| Formula | Symmetry | experimental value | Functional | Result |
|---|---|---|---|---|
| TlCuTiTe3 | P21/m | - | r2SCAN meta-GGA | atomic volume 27.9 A^3/atom |
| CoSbS | Pca21 | CoSbS (Pmn21): volume 17.15 Å³/atom (diffraction) | r2SCAN+rVV10 | atomic volume 16.4 A^3/atom |
| La$_2$CuO$_4$ (lanthanum cuprate) | P6/mmm | - | r2SCAN meta-GGA | magnetization M 0.14 μ_B/atom |
| Li$_3$Au | Fm$\bar{3}$m | volume 15.64 Å³/atom (diffraction) | GGA-PBE | atomic volume 15.6 A^3/atom |